DFT results

Task: estimate the r²SCAN+D3(BJ) result for tetragonal bismuth oxybromide in P4/nmm.
Answer: volume 21 Å³ per atom
Experiment gives BiOBr (P4/nmm) a volume of 20.64 Å³/atom (diffraction).

Q: What does N12 give for Sc4BSb2 in I4/mmm ((100) in-plane biaxial strain of -3%, no out-of-plane cell relaxation)?
A: The density of states within about 0.2 eV of the Fermi level is 0.652 states/eV per atom, the energy relative to the unstrained cell is 28.52 meV/atom and the mean in-plane stress, positive in tension is -7.745 GPa.

Q: What does PBEsol give for MnGe3S2Te2 in R-3m?
A: The net magnetic moment is 0.6 μB per atom.

Task: estimate the PET-MAD-S 1.6 (machine-learned potential) result for CSi4 in Imm2 (+4.5% (001) biaxial strain).
Answer: volume 16 Å³ per atom

Task: estimate the r²SCAN result for BaZnO2 in P3121 (-1.6% biaxial strain in the (10-10) plane).
Answer: mean electron effective mass 0.39 electron masses

Task: estimate the r²SCAN+rVV10 result for Ti2Se3 in R-3m (uniaxial strain ε = +1% along [11-20]).
Answer: volume 21 Å³ per atom

Task: estimate the TM result for Ti5S4Se6 in Cm (Cm order with 47% unlike pairs) (remark: doubtful: it includes the strain energy of another functional's geometry).
Answer: energy relative to the C2/m order with 53% unlike pairs -2.735 meV/atom

Task: estimate the GLLB-SC result for Cd3Zn2STe4 in Cm (under 2 GPa pressure).
Answer: mean electron effective mass 0.10 electron masses

Task: estimate the PBEsol result for Au3In in Pmmn.
Answer: density of states within about 0.2 eV of the Fermi level 0.314 states/eV per atom

Q: What does PBEsol give for a sheet of ordered As2S1.5Te1.5 (remark: doubtful)?
A: The electron affinity is 5.0 eV.

Q: What does PBEsol+DMFT give for V4SnC2Se in P-6m2?
A: The largest lasting moment of a d shell in the paramagnet is 0.224 μB, the largest instantaneous moment of a d shell is 1.829 μB and the mass enhancement of the quasiparticles is 1.288.

Q: What does r²SCAN+rVV10 give for TiSe in Pnma (+1.6% uniaxial strain along [001])?
A: The density of states within about 0.2 eV of the Fermi level is 0.530 states/eV per atom.

Q: What does MVS give for AuCu2GeTe4 in I-42m (+3% biaxial strain in the (001) plane)?
A: The density of states within about 0.2 eV of the Fermi level is 0.529 states/eV per atom.

Q: What does HSE06 give for Pd2Co3Pt2Ni in I-4m2 (-0.75% (100) biaxial strain)?
A: The computed band gap is 0.0 eV.

Q: What does r²SCAN give for S in Cmcm (at 3 GPa) (remark: doubtful)?
A: The hole mass (harmonic mean over directions) is 0.541 m_e.

Q: What does r²SCAN give for HfNi3 in Pmmn (on the lattice of NbNi3)?
A: The elastic Debye temperature is 391.1 K.